DFT results

At the r²SCAN+D3(BJ) level, In3Te4 (R-3m) (-3% uniaxial strain along [0001]) shows a unit-cell parameter a of 4.296 Å, a cell length c of 40.01 Å, a density ρ of 6.661 g cm⁻³, an avg. NN distance r_NN of 2.933 Å, a minimum distance from In to its nearest neighbors of 2.866 Å and a distance from indium to the furthest atom in its first coordination sphere of 3.198 Å. When unstrained In3Te4 (hR7, R-3m) is measured, a = 4.27, c = 40.9 Å. At the PET-OMat-S (machine-learned potential) level, TiMo4Co (C2/m) shows a G_Hill of 64.88 GPa, a VRH Young's modulus of 175.8 GPa, a Poisson's ratio (Voigt–Reuss–Hill average) of 0.355, a longitudinal sound velocity v_l (polycrystalline) of 5.653 km/s, a transverse elastic wave velocity in the polycrystal of 2.681 km/s and a θ_D from the mean sound velocity of 363.8 K. According to DD-r²SCANH, beta-Ge3N4 (+1.2% shear strain between [1-100] and [11-20]) has a calculated direct band gap of 4.381 eV. According to DFT (r2SCAN), Au2Ag3 (R-3m) has a calculated electronic band gap of 0.00 eV. According to MACE-MPA-0 (machine-learned potential), BaCdTiSe4 (P2_1/m) (+1% biaxial strain in the (100) plane) (remark: doubtful: it relaxed to a cell whose proportions differ from the given one's by over 8%) has a mean atomic volume of 32.9 A^3/atom. According to hybrid DFT (HSE06), Hg2Cd5S7 (I-4m2) (on the lattice of Hg2Zn5S7) has a calculated direct band gap of 1.710 eV. According to DFT-PBEsol, LiNbPt2 (P4/mmm) has a unit-cell parameter a of 2.857 Å, a density ρ of 14.37 g cm⁻³ and an avg. NN distance r_NN of 2.613 Å. According to DFT-PBEsol, MoAu2 (P6/mmm) has a near-Fermi-level density of states (DOS, window half-width ≈ 0.2 eV) of 1.093 states/eV per atom, an average electron speed at the Fermi level of 2.909 10⁵ m/s, a spin polarization near E_F of 10.52 % and a highest spin magnetic moment among all atomic sites of 0.209 Bohr magnetons. According to AK13, C7H6N4Se3 (P-1) (on the lattice of C7H6N4S3) (remark: doubtful) has a conduction-band effective mass of 3.11 m_e. At the DFT-PBEsol level, WIrO4 (Cmmm) shows a near-Fermi-level density of states (DOS, window half-width ≈ 0.2 eV) of 0.268 states/eV per atom. According to MACE-MPA-0 (machine-learned potential), Co5Ge (P-3m1) (remark: doubtful: the cell is unstable against strain in DFT) has a G_Hill of 43.71 GPa, a VRH Young's modulus of 122.6 GPa, an elastic tensor component C11 of 344.1 GPa, an elastic tensor component C12 of 173.9 GPa, an elastic tensor component C13 of 123.4 GPa and an elastic tensor component C33 of 360.3 GPa. According to DFT-PBEsol, SrCuTeF (P4/nmm) has a mean atomic volume of 20.0 A^3/atom. At the DFT (r2SCAN) level, SrPtSb2O6 (R3) (remark: doubtful: it relaxed to a cell whose proportions differ from the given one's by over 8%) shows a mean atomic volume of 17.1 A^3/atom. According to PET-OMat-S (machine-learned potential), Mg3FeO4 (Cmmm) (remark: not the ground state) has a K_0 of 142 GPa. As measured, Mg0.75Fe0.25O (alloy, Fm-3m) has a bulk modulus of 160 GPa (300 K, spin-crossover EOS refit). At the DFT-PBEsol level, MgCo2AsP (Fmm2) (Fmm2 order) shows a formation energy per atom of -0.49 eV per atom. According to DFT-PBEsol, WNb2Co (R-3m) has a formation energy per atom of 0.33 eV per atom.